Computed values

MgSiN2 (R3m); GW (G₀W₀@PBEsol); computed band gap: 3.14 eV [experiment: MgSiN2 (wurtzite-type superstructure, orthorhombic, Pna21): band gap 5.6 eV (powder, X-ray absorption and emission spectroscopy)]
delafossite LuAgO2 (R-3m), +1.5% uniaxial strain along [11-20]; HSE06@PBE; computed band gap: 3.59 eV
hexagonal WReS<sub>2</sub>Se<sub>2</sub> (P-6m2), under biaxial strain of +1.5% in the (0001) plane; r2SCAN+D3(BJ); computed band gap: 0.00 eV
monoclinic intermetallic Nb<sub>12</sub>Pt<sub>2</sub>AgAl (P2/m); LAK; computed band gap: 0.00 eV
tetragonal intermetallic BaAl<sub>4</sub> (I4/mmm), +4.5% (001) biaxial strain, out-of-plane dimension fixed; RPBE; computed band gap: 0.00 eV
orthorhombic ordered Ga<sub>0.8</sub>Al<sub>0.2</sub>As<sub>0.8</sub>Sb<sub>0.2</sub> (Imm2), uniaxially strained by -3.6% along [001], zero transverse strain; PBE0; computed band gap: 1.53 eV
h-BN (P6<sub>3</sub>/mmc), +1.5% (0001) biaxial strain, out-of-plane dimension fixed; HSE06@PBE; computed band gap: 4.67 eV [experiment: unstrained BN (hexagonal (α-BN), P63/mmc): band gap 6.0 eV (approximate)]
cubic cesium potassium tin chloride CsKSnCl<sub>6</sub> (F-43m), uniaxially strained by -2.4% along [001]; WC; computed band gap: 2.46 eV
GeSe, free-standing 2D crystal; DFT-r2SCAN; computed band gap: 1.04 eV
rhombohedral ordered In<sub>0.5</sub>Ga<sub>0.5</sub>Se<sub>0.5</sub>Te<sub>0.5</sub> (R3m), +3% (0001) biaxial strain, out-of-plane dimension fixed; HSE06@PBE (remark: doubtful: the gap is so narrow that the bands may be crossed or inverted); computed band gap: 0.05 eV
PbZnSSe (P3m1), +3% uniaxial strain along [0001]; DFT (LDA); computed band gap: 0.45 eV
tetragonal tin bismuth tantalum oxide Sn<sub>2</sub>BiTaO<sub>6</sub> (I4/m); LAK; computed band gap: 1.60 eV